Cd₂Zn₂S₃Te [P3m1]; MACE-MPA-0 (machine-learned potential); formation energy -0.59 eV per atom
Sn₂Pt₂S₇Se [Cm], +3% axial strain along [100] at fixed cross-section; r2SCAN+D3(BJ); mean electron effective mass 0.59 electron masses
Ba₂SrTi₃O₉ [Cmmm]; r2SCAN; longest distance from O to its first shell of neighbours 2.006 Å
NbMo₅ [Cmmm], (001) in-plane biaxial strain of -1%; PBEsol; longest distance from Mo to its first shell of neighbours 3.204 Å; strain normal to the (001) plane 0.934 %
cassiterite (SnO₂), (001) in-plane biaxial strain of +2%; PET-MAD-S 1.6 (machine-learned potential); energy relative to the unstrained cell 9.076 meV/atom; mean in-plane stress, positive in tension 5.804 GPa
ScGa₂Al₃N₆ [P3m1]; r2SCAN; hole mass (harmonic mean over directions) 0.748 m_e; shear modulus (Hill average) 93.64 GPa; Young's modulus (Hill average) 241.5 GPa; elastic constant C11 346.0 GPa; elastic constant C12 124.3 GPa
AgCu3O2 [R-3m]; GW (G₀W₀@PBE); computed band gap 1.39 eV
MgZnO₂ [R3̄m], (0001) in-plane biaxial strain of +2%; PBE; static dielectric constant 21.4
Mn₃PdN antiperovskite; PBE (remark: not the ground state); density of states within about 0.2 eV of the Fermi level 0.712 states/eV per atom; spin polarisation near the Fermi level 30.83 %; shear modulus (Hill average) 70.93 GPa; Young's modulus (Hill average) 184.5 GPa; elastic constant C11 240.8 GPa; elastic constant C12 110.6 GPa
AlGaO₃ [Cm]; PBE; density 4.658 g/cm³; mean distance to the nearest neighbour 1.843 Å; lattice constant a 12.19 Å; lattice constant b 3.011 Å; lattice constant c 5.793 Å; β of the conventional cell 103.9 °
MgZn₂O₃ [Cmc2₁], +1.6% axial strain along [010] at fixed cross-section; HSE06@PBE; computed smallest direct gap 3.017 eV [experiment: MgZn2O3 (alloy, P63mc): band gap = 3.99 eV (film, optical transmission)]
BaK2S2 [P-3m1], +1% uniaxial strain along [11-20]; B3PW91; computed smallest direct gap 4.322 eV
MnP-type FeP [Pnma], +3% shear strain between [100] and [001]; PBEsol; mean distance to the nearest neighbour 2.203 Å; shortest distance from P to its first shell of neighbours 2.179 Å; longest distance from P to its first shell of neighbours 2.587 Å
Na4CaCS [P-6m2], +4.5% shear strain between [11-20] and [0001]; PBE; energy relative to the unstrained cell 0.955 meV/atom; shear stress 0.214 GPa
Li₂MgSn [Fm3̄m]; MS2; volume 18.2 Å³ per atom
Li₃VTe₃S [R3m]; PBE; lowest optical phonon at the zone centre (negative if imaginary) 26.76 cm⁻¹